In experiments on the (001) surface of Cu (Fm-3m), the work function is 4.59 eV (fcc, single crystal, (001) face). We ran PBE on the (001) surface of Cu (film thickness 5.4 Å) and found that its electron work function is 4.62 eV. When the (010) surface of monoclinic Pt2AuAg (space group C2/m) (film thickness 4.2 Å) is calculated with LDA, the electron work function is 5.19 eV. We ran PBE on the (010) surface of orthorhombic ordered NiGe0.5Si0.5 (space group Pmc21) (film thickness 11.5 Å) and found that its electron work function is 4.34 eV. When the (100) surface of orthorhombic ordered Zr0.5Ti0.5Si (space group Pmn21) (film thickness 7.4 Å) is calculated with PBEsol, the electron work function is 3.78 eV. We ran PBEsol on the (001) surface of monoclinic Sn4Ge3 (space group C2/m) (film thickness 6.1 Å) and found that its electron work function is 4.07 eV. We ran r2SCAN on the (110) surface of Li2AuGa (space group F-43m) (6.5 Å film) and found that its electron work function is 3.71 eV. When the (110) surface of Mo (Im-3m) is measured, the work function is 4.95 eV ((110) face). We ran r²SCAN+D3(BJ)-ATM+SOC on the (110) surface of Mo (space group Im-3m) (4.5 Å film) and found that its electron work function is 4.42 eV. When the (010) surface of orthorhombic VWSi4 (space group Cmmm) (film thickness 15.6 Å) is calculated with PBE+rVV10L, the electron work function is 4.39 eV.